Calculated properties

[DFT (PBEsol)] SnCsBrI2 perovskite (space group P4/mmm), +0.75% biaxial strain in the (001) plane: elastic strain energy = 0.704 meV per atom, average in-plane stress (tensile positive) = 0.354 GPa
[DFT (PBE)] cesium aluminate (CsAlO2) (space group Fd-3m), -1% biaxial strain in the (001) plane: atomic volume = 17.3 Å³ per atom; vs experiment: unstrained CsAlO2 (Fd-3m): volume 16.60 Å³/atom (diffraction)
[DFT (PBE)] SiGe (space group Pmma), -1.2% biaxial strain in the (100) plane: elastic strain energy = 3.557 meV per atom, average in-plane stress (tensile positive) = -2.165 GPa
[PBE0@PBE] sulphur (S) (space group P3121): calculated minimum direct band gap = 3.866 eV